ordered Ge<sub>0.4</sub>Si<sub>0.6</sub>O<sub>2</sub> (C2, no. 5) by MACE-MPA-0 (machine-learned potential) (remark: without LO-TO splitting) => maximum zone-center phonon frequency (no LO-TO splitting) 1133 1/cm
tetragonal PtS by GFN1-xTB (tight binding) (remark: doubtful: it relaxed to a cell whose proportions differ from the given one's by over 8%; without LO-TO splitting) => maximum zone-center phonon frequency (no LO-TO splitting) 370 1/cm
GeSiN2O (Cc) by DFT-PBE (remark: without LO-TO splitting) => maximum zone-center phonon frequency (no LO-TO splitting) 962 1/cm
AlSbO4 (P3221) by DFT-PBEsol (remark: without LO-TO splitting) => maximum zone-center phonon frequency (no LO-TO splitting) 923 1/cm
Li<sub>2</sub>MgZrO<sub>4</sub> (I-4m2, no. 119), uniaxial [001] strain of +1.6%, laterally clamped by PET-MAD-S 1.6 (machine-learned potential) (remark: without LO-TO splitting) => maximum zone-center phonon frequency (no LO-TO splitting) 538 1/cm
B2 YIr (Pm-3m) by DFT-r2SCAN (remark: without LO-TO splitting) => maximum zone-center phonon frequency (no LO-TO splitting) 149 1/cm
rhombohedral BaTiO3 (R3m), +1.6% biaxial strain in the (10-10) plane, other dimensions held by CHGNet 0.3.0+D3(BJ) (machine-learned potential) (remark: without LO-TO splitting) => maximum zone-center phonon frequency (no LO-TO splitting) 517 1/cm; vs measured: unstrained BaTiO3 (R3m): highest zone-centre phonon 522 cm⁻¹ (single crystal, Raman scattering)
K<sub>2</sub>HgZnAs<sub>2</sub> (P-6m2, no. 187) by DFT (LDA) (remark: without LO-TO splitting) => maximum zone-center phonon frequency (no LO-TO splitting) 220 1/cm
SnSSe, two-dimensional crystal by DFT-PBE (remark: without LO-TO splitting) => maximum zone-center phonon frequency (no LO-TO splitting) 322 1/cm
ReSSe (P-3m1, no. 164) by rev-vdW-DF2 (remark: without LO-TO splitting) => maximum zone-center phonon frequency (no LO-TO splitting) 378 1/cm
1T-Li<sub>2</sub>MnO<sub>2</sub>, uniaxial [0001] strain of +1.5%, laterally clamped by DFT-PBEsol (remark: without LO-TO splitting) => maximum zone-center phonon frequency (no LO-TO splitting) 563 1/cm
WTe<sub>2</sub>, two-dimensional crystal, biaxially strained in plane by +1% by DFT-PBEsol (remark: without LO-TO splitting) => maximum zone-center phonon frequency (no LO-TO splitting) 246 1/cm
Ba<sub>4</sub>Bi<sub>2</sub>PN (Amm2, no. 38) by PET-MAD-S 1.6 (machine-learned potential) (remark: without LO-TO splitting) => maximum zone-center phonon frequency (no LO-TO splitting) 282 1/cm
CsSnI<sub>2</sub>Br perovskite (P4/mmm, no. 123), -0.75% axial strain in the [100] direction by PET-MAD-S 1.6 (machine-learned potential) (remark: without LO-TO splitting) => maximum zone-center phonon frequency (no LO-TO splitting) 64 1/cm
B2 NiAl (Pm-3m) by EAM (force field) (remark: without LO-TO splitting) => maximum zone-center phonon frequency (no LO-TO splitting) 274 1/cm
Pb2ZrTiO6 (Pmm2) by r2SCAN+rVV10 (remark: without LO-TO splitting) => maximum zone-center phonon frequency (no LO-TO splitting) 729 1/cm